First-principles data

| compound | space group | case | measured | functional | average volume per atom [Å3/atom] |
|---|---|---|---|---|---|
| Au5MoP4 | P-1 | without spin polarization | - | r2SCAN+rVV10 | 17.9 |
| In2Mg4O8 | P21/c | - | - | r2SCAN meta-GGA | 10.5 |
| ArSe2 | P2 | - | - | r2SCAN+rVV10 | 30.5 |
| HOPSc2 | P3m1 | - | - | r2SCAN+D4 | 13.3 |
| MgNa3O5Ta | P-1 | - | - | r2SCAN+rVV10 | 11.1 |
| BiLi3O4 | P2/c | without spin polarization | - | r2SCAN meta-GGA | 10.2 |
| NiPd4Se | Cmmm | - | - | GGA-PBEsol | 15.1 |
| Hf3P2S3 | P21/m | - | - | r2SCAN+rVV10 | 21.1 |
| V4MnNi10 | Immm | - | - | r2SCAN meta-GGA | 11.1 |
| Mg2O5Y2 | P-3m1 | - | - | r2SCAN meta-GGA | 12.5 |
| In3Nb3W3N8 | P3 | no spin | - | r2SCAN meta-GGA | 13.3 |
| As2Cr2TiZr | Pmc21 | - | - | r2SCAN meta-GGA | 16.0 |
| Ge2Sc3 | Pmma | - | - | r2SCAN meta-GGA | 20.1 |
| La2Cu2O5 | P42/m | - | La2Cu2O5 (Pbam): volume = 12.52 Å³/atom (296 K, diffraction) | r2SCAN+U | 13.6 |
| LiO3Sc2 | C2/m | - | - | r2SCAN meta-GGA | 10.3 |
| PtInS4 | P-3 | - | - | r2SCAN+rVV10 | 22.8 |